Ag3CuBr8 [No. 166], at p = 1 GPa
functional: revTPSS
near-Fermi-level density of states (DOS, window half-width ≈ 0.4 eV): 0.826 states/eV per atom

Cr2As [No. 225]
functional: LDA+U+SOC
remark: not the ground state
near-Fermi-level density of states (DOS, window half-width ≈ 0.4 eV): 0.603 states/eV per atom
largest local spin magnetic moment μ_spin: 3.374 Bohr magnetons
maximum on-site orbital magnetic moment (absolute value): 0.012 Bohr magnetons
experimental value: Cr2As (P4/nmm): ordered moment 0.4 μB (for Cr, neutron diffraction)

Au4In3Sn3Sb2 [No. 160]
functional: PBEsol
near-Fermi-level density of states (DOS, window half-width ≈ 0.4 eV): 0.430 states/eV per atom

VSb3S8 [R-3m]
functional: r2SCAN+rVV10
near-Fermi-level density of states (DOS, window half-width ≈ 0.4 eV): 0.260 states/eV per atom
spin polarisation in the vicinity of the Fermi level: 4.33 %
largest local spin magnetic moment μ_spin: 1.803 Bohr magnetons

Nb5Si3 [I4/mcm], at 12 GPa
functional: r2SCAN+D3(BJ)-ATM
near-Fermi-level density of states (DOS, window half-width ≈ 0.4 eV): 0.373 states/eV per atom

GaB5N3As3 [No. 8]
functional: PBEsol
near-Fermi-level density of states (DOS, window half-width ≈ 0.4 eV): 0.110 states/eV per atom

NiAg2Cu2Ir2 [P1], Cm order with 46% unlike pairs
functional: EV93
remark: doubtful: the average over energy may be far from the value at the Fermi level itself, and can even change the other way
near-Fermi-level density of states (DOS, window half-width ≈ 0.4 eV): 0.835 states/eV per atom

BaSrIrO4 [No. 107]
functional: PBEsol
remark: doubtful: the cells may be in different spin or electronic states, so their differences needn't come from the stated change
near-Fermi-level density of states (DOS, window half-width ≈ 0.4 eV): 0.441 states/eV per atom

MoSeTe [Pm], -0.5% biaxial strain in the (001) plane
functional: rev-vdW-DF2
near-Fermi-level density of states (DOS, window half-width ≈ 0.4 eV): 0.330 states/eV per atom
strain energy: 0.558 meV per atom
mean biaxial stress (tension positive): -0.753 GPa

GaBi4Se7 [No. 164]
functional: rVV10
near-Fermi-level density of states (DOS, window half-width ≈ 0.4 eV): 0.243 states/eV per atom

Pd3TaTeSe7 [Pm], on the lattice of Pt3TaTeSe7
functional: HISS
near-Fermi-level density of states (DOS, window half-width ≈ 0.4 eV): 0.321 states/eV per atom

NpSn3 [No. 123], ε_biax = +1.5% in the (100) plane
functional: PBEsol+SOC
near-Fermi-level density of states (DOS, window half-width ≈ 0.4 eV): 1.478 states/eV per atom
largest local spin magnetic moment μ_spin: 3.243 Bohr magnetons
maximum on-site orbital magnetic moment (absolute value): 2.959 Bohr magnetons
experimental value: unstrained NpSn3 (Pm-3m): ordered moment 0.28 μB (for Np)

Sn7Ge2Si5 [No. 160]
functional: PBEsol
near-Fermi-level density of states (DOS, window half-width ≈ 0.4 eV): 0.117 states/eV per atom

VMoP2 [P-6m2]
functional: MS2
near-Fermi-level density of states (DOS, window half-width ≈ 0.4 eV): 0.522 states/eV per atom

Hf5Ga4 [No. 193]
functional: vdW-DF3-opt2
near-Fermi-level density of states (DOS, window half-width ≈ 0.4 eV): 0.871 states/eV per atom

ordered GaSb0.5PAs0.5 [No. 25]
functional: r2SCAN
near-Fermi-level density of states (DOS, window half-width ≈ 0.4 eV): 0.378 states/eV per atom

NbMoCo [No. 8], at p = 2.5 GPa
functional: PBEsol
near-Fermi-level density of states (DOS, window half-width ≈ 0.4 eV): 1.024 states/eV per atom

MgFeCl6 [No. 148], magnetic moments reversed on every other (10-10) plane
functional: SOGGA
near-Fermi-level density of states (DOS, window half-width ≈ 0.4 eV): 0.509 states/eV per atom
largest local spin magnetic moment μ_spin: 1.669 Bohr magnetons

Sc3As2Se [C2/m], C2/m order
functional: v2-sregTM
near-Fermi-level density of states (DOS, window half-width ≈ 0.4 eV): 0.346 states/eV per atom

NbMn8Ni3 [P3m1]
functional: PBEsol
near-Fermi-level density of states (DOS, window half-width ≈ 0.4 eV): 1.364 states/eV per atom
spin polarisation in the vicinity of the Fermi level: 3.58 %
largest local spin magnetic moment μ_spin: 0.857 Bohr magnetons

MnRh2Pb4 [No. 123]
functional: PBEsol
remark: not the ground state
near-Fermi-level density of states (DOS, window half-width ≈ 0.4 eV): 0.696 states/eV per atom
maximum phonon frequency at Γ (simulation cell): 153.2 cm-1
largest local spin magnetic moment μ_spin: 3.783 Bohr magnetons

Zr3PtPdNiGa3 [P-62m]
functional: r2SCAN
near-Fermi-level density of states (DOS, window half-width ≈ 0.4 eV): 0.365 states/eV per atom

Sc2CrCu9 [No. 123], at the lattice parameters of Sc2CrNi9
functional: PBEsol+SOC
near-Fermi-level density of states (DOS, window half-width ≈ 0.4 eV): 0.674 states/eV per atom
largest local spin magnetic moment μ_spin: 3.192 Bohr magnetons
maximum on-site orbital magnetic moment (absolute value): 0.016 Bohr magnetons

WSi2 [No. 62]
functional: PBEsol
near-Fermi-level density of states (DOS, window half-width ≈ 0.4 eV): 0.105 states/eV per atom

ordered Ba0.5Ca0.5Cu4P2 [No. 12]
functional: r2SCAN
near-Fermi-level density of states (DOS, window half-width ≈ 0.4 eV): 0.340 states/eV per atom

Y5Nb2O12 [No. 12]
functional: vdW-DF-cx
near-Fermi-level density of states (DOS, window half-width ≈ 0.4 eV): 0.083 states/eV per atom

ordered Mg1.5Zn0.25Cd0.25IrSi [No. 8]
functional: LDA
near-Fermi-level density of states (DOS, window half-width ≈ 0.4 eV): 0.237 states/eV per atom

BaPbTiNbO6 [No. 139], at p = 1.5 GPa
functional: PBEsol
near-Fermi-level density of states (DOS, window half-width ≈ 0.4 eV): 0.228 states/eV per atom

Sr2RuMnO6 [No. 124]
functional: mBEEF
near-Fermi-level density of states (DOS, window half-width ≈ 0.4 eV): 0.231 states/eV per atom
spin polarisation in the vicinity of the Fermi level: -35.15 %
largest local spin magnetic moment μ_spin: 2.858 Bohr magnetons

Al2In4N3As3 [Amm2]
functional: r2SCAN+D3(BJ)
near-Fermi-level density of states (DOS, window half-width ≈ 0.4 eV): 0.111 states/eV per atom

CmPd3 [No. 221], uniaxial strain ε = +1.5% along [110]
functional: r2SCAN
near-Fermi-level density of states (DOS, window half-width ≈ 0.4 eV): 0.419 states/eV per atom
largest local spin magnetic moment μ_spin: 6.762 Bohr magnetons
strain energy: 1.790 meV per atom
σ_uniaxial (tensile > 0): 2.084 GPa

Zr9Pd11 [I4/m], at 16 GPa
functional: r2SCAN
near-Fermi-level density of states (DOS, window half-width ≈ 0.4 eV): 0.759 states/eV per atom